Computed values

When Mn2SeTe [#10] (uniaxial [001] strain of -3%) is calculated with DFT-PBEsol, the net magnetic moment is 0.00 μB per atom.

When Ge3Si3N8 [#9] is calculated with DFT-r2SCAN, the volume is 11.4 Å³ per atom.

When alpha-Ti [P63/mmc] (+5.4% shear strain between [0001] and [1-100]) is calculated with revPBE, the lowest optical phonon at the zone centre (negative if imaginary) is 125.5 cm⁻¹.

When HgBa2CuO4 [P4/mmm] (-1.5% biaxial strain in the (001) plane) is calculated with DFT-PBEsol, the density of states within about 0.2 eV of the Fermi level is 0.090 states/eV per atom, the energy relative to the unstrained cell is 4.911 meV/atom and the mean in-plane stress, positive in tension is -2.826 GPa.

When Pb4Al2TaNbO12 [#139] is calculated with DFT-PBE, the volume is 12.5 Å³ per atom.

We ran r2SCAN+D3(BJ) on CuBiOCl2 [#63] and found that its formation energy is -0.91 eV per atom.

When Al8Se5S3 [#156] is calculated with r2SCAN+D3(BJ), the volume is 23.7 Å³ per atom.

When Pb5Sn5S6Te4 [#8] is calculated with PET-OMAD-S (machine-learned potential), the lowest optical phonon at the zone centre (negative if imaginary) is 18.75 cm⁻¹.

We ran HSE06@PBE on Cd2ZnSeTe2 [#44] (+3% biaxial strain parallel to (100)) and found that its computed band gap is 0.92 eV.

We ran rev-vdW-DF2 on WMoSeTe3 [#156] (-1% biaxial strain parallel to (0001)) and found that its lattice constant a is 3.442 Å, its lattice constant c is 13.88 Å, its density is 8.648 g/cm³, its mean distance to the nearest neighbour is 2.669 Å, its shortest distance from Se to its first shell of neighbours is 2.561 Å and its longest distance from Se to its first shell of neighbours is 2.561 Å.

When NiAs-type molybdenum mononitride [#194] (+2.25% biaxial strain in (0001), no Poisson relaxation) is calculated with DFT-r2SCAN, the density of states within about 0.2 eV of the Fermi level is 0.482 states/eV per atom, the mean Fermi velocity is 6.836 10⁵ m/s, the energy relative to the unstrained cell is 24.14 meV/atom and the mean in-plane stress, positive in tension is 16.31 GPa.

When Ba2H3NO6 [P-62m] (-1% uniaxial strain along [0001]) is calculated with DFT-PBEsol, the mean electron effective mass is 3.27 electron masses.

When the hafnium tungsten nitride HfWN2 [#187] (+2.4% biaxial strain in (0001), no Poisson relaxation) is calculated with DFT-PBE, the mean distance to the nearest neighbour is 2.227 Å, the shortest distance from W to its first shell of neighbours is 2.184 Å and the longest distance from W to its first shell of neighbours is 2.184 Å.

We ran rev-vdW-DF2 on molybdenum phosphide [#194] (+2% biaxial strain parallel to (0001)) and found that its density of states at the Fermi level is 0.441 states/eV per atom, its mean Fermi velocity is 5.720 10⁵ m/s, its energy relative to the unstrained cell is 12.36 meV/atom and its mean in-plane stress, positive in tension is 6.616 GPa.

When the indium gallium aluminum phosphide In2GaAlP4 [#156] (ordered P3m1 structure with 40% unlike-atom pairs) is calculated with DFT-PBE, the energy relative to the P3m1 order with 20% unlike pairs is -1.082 meV/atom.

When the thallium rubidium bismuth iodide Tl2RbBiI6 [#225] (keeping the Cs2RbBiI6 lattice) is calculated with SevenNet-0 (machine-learned potential), the lowest optical phonon at the zone centre (negative if imaginary) is -26.06 cm⁻¹.

We ran DFT-HSE06 on CuInPI [#24] ([010], [001] shear strain component = +3%) (remark: doubtful: the step to a band edge, which was taken from another method's bands, may not hold here) and found that its computed smallest direct gap is 1.089 eV.

We ran DFT-PBE on the sodium lithium silicide NaLiSi2 [#15] (remark: doubtful) and found that its mean electron effective mass is 0.60 electron masses.

We ran DFT-PBEsol on CoAgAl2 [P4/mmm] and found that its bulk modulus is 137 GPa.

In the lab, TiCo2Al (Fm-3m) shows a formation enthalpy of -220 kJ/mol, or -0.57 eV/atom (powder, 298 K, high-temperature direct synthesis calorimetry). When intermetallic TiCo2Al [#123] is calculated with SevenNet-l3i5 (machine-learned potential), the formation energy is -0.60 eV per atom.

We ran DFT-PBEsol on the scandium indium nitride Sc3InN4 [#166] (at 15 GPa) and found that its lattice constant a is 3.141 Å, its lattice constant c is 30.41 Å, its density is 5.861 g/cm³, its mean distance to the nearest neighbour is 2.199 Å, its shortest distance from Sc to its first shell of neighbours is 2.180 Å and its longest distance from Sc to its first shell of neighbours is 2.209 Å.

When the molybdenum vanadium sulfide MoVS4 [#187] (+3% biaxial strain in (0001), no Poisson relaxation) is calculated with PBE+D3(BJ), the net magnetic moment is 0.13 μB per atom.

Experiment gives CrTe (P63/mmc) an ordered moment of 2.45 μB (NiAs type, for Cr). We ran DFT-PBEsol on NiAs-type chromium monotelluride and found that its density of states within about 0.2 eV of the Fermi level is 0.728 states/eV per atom, its spin polarisation near the Fermi level is 38.77 % and its largest spin moment on one atom is 3.023 μB.

We ran DFT (LDA) on Ni2AlSb [P4mm] (+3% biaxial strain in the (100) plane) and found that its density of states within about 0.2 eV of the Fermi level is 0.394 states/eV per atom and its mean Fermi velocity is 4.979 10⁵ m/s.